formula	space group	system	observed	functional	remark	highest-frequency Γ mode without LO–TO splitting [1/cm]
Sr2FeOsO6	P4/mmm	-	-	PET-OMat-S (machine-learned potential)	without LO-TO splitting	733
SiSn	Fmmm, No. 69	-	-	rSCAN	without LO-TO splitting	425
wurtzite SiGe	P63mc	-2% uniaxial strain along [1-100]	Si0.5Ge0.5 (diamond-type random alloy, Fd-3m): highest zone-centre phonon = 490 cm⁻¹ (film, 300 K, Raman scattering)	PW91	without LO-TO splitting	405
SnBi2Sb2Te7	P-3m1, No. 164	P = 1 GPa	-	PBE+D3(BJ)	without LO-TO splitting	167
CoCuAl2	P4/mmm	-	-	MACE-MPA-0 (machine-learned potential)	without LO-TO splitting	346
GeBiSbS4	I-4m2, No. 119	-	-	PET-MAD-S 1.6 (machine-learned potential)	without LO-TO splitting	238
Na2YAuF6	Fm-3m, No. 225	-	-	revPBE	without LO-TO splitting	518
LiRuCd2	Fm-3m, No. 225	-	-	PET-OMat-S (machine-learned potential)	without LO-TO splitting	310
defect chalcopyrite ZnGa2Se4	I-4, No. 82	+1% (001) biaxial strain	unstrained ZnGa2Se4 (I-4): highest zone-centre phonon = 259 cm⁻¹ (room-temperature Raman)	PBE	without LO-TO splitting	237
Si2N2O	Cmc21, No. 36	-3% (001) biaxial strain	-	PBEsol	without LO-TO splitting	1077
Ce3ZrO8	C2/m	-	-	SevenNet-l3i5 (machine-learned potential)	without LO-TO splitting	564
LiMn2O4	Imma, No. 74	-	LiMn2O4 (cubic spinel, Fd-3m): highest zone-centre phonon = 627 cm⁻¹ (powder, ex situ Raman mapping)	PET-OMat-S (machine-learned potential)	not the ground state; without LO-TO splitting	603
WSe2	-	ultrathin sheet, strained +3% along both in-plane axes	-	Stillinger-Weber (force field)	without LO-TO splitting	364
NaFeAsO4	Pnma	-	-	PBE	not the ground state; without LO-TO splitting	769
BaCl2	Pnma	-1.2% biaxial strain in the (001) plane	-	PBEsol	without LO-TO splitting	207
Al2PAs	R3m, No. 160	+2.4% (0001) biaxial strain, out-of-plane dimension fixed	-	PBE	without LO-TO splitting	396